Calculated properties

Crystal	Space group	System	Functional	Remark	Result	experiment
L21 TiCo2Sn	-	-	r²SCAN	-	largest local spin magnetic moment μ_spin 1.255 μ_B; polycrystalline Poisson's ratio ν (Hill average) 0.273; polycrystalline longitudinal sound velocity 5.878 km s⁻¹; aggregate shear-wave velocity VS 3.284 km s⁻¹; θD^el 452.8 K	ordered moment 1.03 μB (for Co, Moment per Co)
IrNi3Si2	P-3m1, no. 164	-	r²SCAN	-	electronic DOS in a window of about ±0.2 eV centered on the Fermi energy 0.392 states/eV per atom	-
Co8Ge3Si	Pmm2, no. 25	-	PBEsol	-	electronic DOS in a window of about ±0.4 eV centered on the Fermi energy 1.246 states/eV per atom	-
Ta2NbW3	Cmmm	-2% biaxial strain in the (001) plane	PET-OMAD-S (machine-learned potential)	-	strain energy per atom 12.46 meV/atom; mean in-plane stress σ∥ (positive = tensile) -6.330 GPa	-
BaCaHf2O6	P4/mmm, no. 123	external pressure of 3 GPa	PBE	-	theoretical minimum direct band gap 3.715 eV	-
Ge2SSe	-	isolated sheet, uniaxially strained in-plane by +1%, normal to a shortest lattice vector	CHGNet 0.3.0 (machine-learned potential)	doubtful: it relaxed to a cell whose proportions differ from the given one's by over 8%	strain energy per atom 0.128 meV/atom; uniaxial membrane stress (negative in compression) 0.073 N/m	-
2H-AlP	-	-	GW (G0W0 from PBE)	-	theoretical bandgap energy 2.8 eV	AlP (F-43m): band gap 2.45 eV (300 K, indirect)
Nb	Im-3m	-	r²SCAN	-	cell volume per atom 18 Å³/atom	volume 18.07 Å³/atom (diffraction)